According to DFT-r2SCAN, a neutral Ru interstitial (Ru_{i}) in Ru3Te8 [R-3, no. 148] (33-atom cell) has a greatest distance moved by any host atom of 0.085 Å.
At the DFT-r2SCAN level, a neutral Mg vacancy in a sheet of Mg2MnI6 (36-atom cell) shows a geometric thickness (center to center of the outermost atoms) of 3.398 Å, a mean radial shift ⟨Δr⟩ of the defect's first neighbours (negative if inward) of 0.063 Å and a greatest distance moved by any host atom of 0.154 Å.
At the r2SCAN+rVV10 level, a Zn atom occupying a Ni lattice site (Zn_{Ni}) (site 2 of 3) in Sr2Ni4Ga3Sn [C222, no. 21] (1 in 12) shows a substitution energy of 0.18 eV.
At the BEEF-vdW level, a Bi atom occupying a Mo lattice site (Bi_{Mo}) in BaMoO3 [P6_3/mmc, no. 194] (1 in 8) (remark: doubtful: it includes the strain energy of another functional's geometry) shows a substitution energy of 2.57 eV.
At the r2SCAN+D3(BJ) level, PdIn2 [Fm-3m] shows a heat of formation of -0.48 eV/atom.
According to DFT-HSE06, the (10-10) surface of Zr3C2N [P-3m1, no. 164] (11.4 Å film) has a workfunction of 4.20 eV.
According to DFT-r2SCAN, the (100) surface of KLiZnTe2 [I-4m2] (17.3 Å film) has an ionization energy of 4.59 eV.
According to SevenNet-0 (machine-learned potential), Ta2Co2Al [P4/mbm] has a C44 of 37.56 GPa, an isotropic Poisson ratio (VRH) of 0.439, a speed of sound (longitudinal, polycrystalline) of 4.563 km s⁻¹, a transverse sound velocity vt of the polycrystalline aggregate of 1.508 km s⁻¹ and a θD^el of 209.2 K.
According to DFT-r2SCAN, the (110) surface of Ta3V2C5 [I4/mmm] (4.3 Å film) (remark: doubtful) has a workfunction of 3.37 eV.
According to DFT-PBEsol, Ag5PdAl9 [R3, no. 146] has an electronic DOS in a window of about ±0.4 eV centered on the Fermi energy of 0.277 states/eV per atom and a formation energy referenced to the P-3m1 phases of Ag2Al3 and Pd2Al3 of -11.88 meV per atom.
At the DFT-r2SCAN level, Si substituting for Ge in CdSnGeO4 [Pmc21] (1 in 4) (remark: doubtful: it includes the strain energy of another functional's geometry) shows a substitution energy of -1.02 eV.
In experiments on ScCuO2 (R-3m), the optical gap is 3.88 eV (3-layer polytype, powder, UV-vis absorption spectra). At the BLYP level, delafossite ScCuO2 [R-3m] shows a theoretical band gap Eg of 2.36 eV.
At the BLYP level, TaV3Ga2C2 [P3m1, no. 156] shows a theoretical band gap Eg of 0.00 eV.
At the DFT-PBEsol level, the (110) surface of MnCoCdSi [P4mm, no. 99] (3.9 Å film) shows a ⟨dNN⟩ of 2.444 Å, a film thickness (nucleus to nucleus) of 2.258 Å and a minimum atomic pair distance r_min of 2.256 Å.
At the r2SCAN+SOC level, the (11-20) surface of Rb2NaMnH6 [P-3m1, no. 164] (5.9 Å film) shows a theoretical band gap Eg of 0.75 eV.
At the HSE12s level, In4Bi [C2/m] shows a theoretical band gap Eg of 0.00 eV.
According to DFT-r2SCAN, an In atom occupying a Si lattice site (In_{Si}) in beta-distrontium silicate (1 in 4) has a cell spin magnetic moment of 1 μ_B and a largest local spin magnetic moment μ_spin of 0.462 μ_B.
At the PET-OMat-S (machine-learned potential) level, a neutral Al interstitial in Y4Ga3Al [Pmm2] (32-atom cell, from the pure elements) (remark: doubtful: a label or description may not fit the structure that was computed) shows a formation energy E_f of 0.69 eV.
At the DFT-HSE06 level, a neutral Eu vacancy in Eu2H3Cl [P-3m1] (24-atom cell) shows a theoretical width of the largest electronic gap close to EF of 0.505 eV, a theoretical electronic gap between occupied and empty levels of 0.000 eV, a cell spin magnetic moment of 47 μ_B and a largest local spin magnetic moment μ_spin of 6.572 μ_B.
According to DFT (LDA), the (010) surface of MnAlB [C2/m, no. 12] (7.3 Å film) has a workfunction of 4.70 eV.
According to r2SCAN+SOC, HfVZrCrN4 [Pmm2, no. 25] has a theoretical band gap Eg of 0.00 eV.
According to HISS, the (11-20) surface of Ba2CaBiO6 [R-3] (6.1 Å film) has a theoretical band gap Eg of 0.00 eV.
At the DFT-r2SCAN level, Co4PdNi [P3m1, no. 156] (remark: without LO-TO splitting) shows a top zone-centre optical mode of 299 cm-1.
According to DFT-PBEsol, neutral antisite Y on the Ir sublattice (Y_{Ir}) (next to 3 Y and 6 Zn) in YIrZn [P31m, no. 157] (27-atom cell) has an electronic DOS in a window of about ±0.4 eV centered on the Fermi energy of 0.591 states/eV per atom.